DFT results

r2SCAN+rVV10 run on TlSnSbO₆ in No. 113 finished: mean atomic volume = 13 A^3/atom
r2SCAN+rVV10 run on Y(OH)F₂·H₂O in No. 62 finished: mean atomic volume = 9 A^3/atom
r2SCAN+U run on V₃O₄ in No. 109 finished: maximum altermagnetic splitting ΔE_max = 0.15 eV, mean altermagnetic band splitting = 0.033 eV, energy by which the lowest altermagnetic ordering is favored over its best non-AM competitor = 2.5 meV per magnetic atom
DFT-PBE run on goethite (ferric oxyhydroxide) finished: largest local moment = 3.40 Bohr magnetons, μ0M = 0.00 T, E(lowest non-FM order) − E(FM) = -431 meV per magnetic atom [experiment: ordered moment = 3.8 μB (powder, for Fe, quoted from Bocquet and Kennedy), saturation magnetisation = 0.0025 T (goethite, weak parasitic ferromagnetism, approximate)]
DFT (r2SCAN) run on Hf₂TiCo₃As₃ in No. 156 finished: density = 9.61 g/cc, energy relative to competing phases = 8 meV atom⁻¹, E_coh per atom = 5.29 eV per atom
r2SCAN+rVV10 run on Tl4TbTe5 in C2/m finished: heat of formation = -0.6 eV per atom
DFT (r2SCAN) run on CaMgSn in No. 62 finished: magnetic moment per atom = 0.0 μ_B/atom
r2SCAN+rVV10 run on CsPo in P-62m finished: magnetic moment per atom = 0.0 μ_B/atom
DFT (r2SCAN) run on Gd₂LuPt₂ in No. 127 finished: largest local moment = 7.13 Bohr magnetons, μ0M = 0.00 T, magnitude of the spin polarisation of the Fermi-level density of states = 0.0 %, E(lowest non-FM order) − E(FM) = -27 meV per magnetic atom
DFT (r2SCAN) run on ScHfPt₂In in No. 136 finished: mean atomic volume = 19 A^3/atom
DFT (r2SCAN) run on Rb₂PtP₂ in No. 63 finished: heat of formation = -0.7 eV per atom
DFT (r2SCAN) run on Lu₂B₃ in No. 166 finished: theoretical band-gap energy = 0.0 eV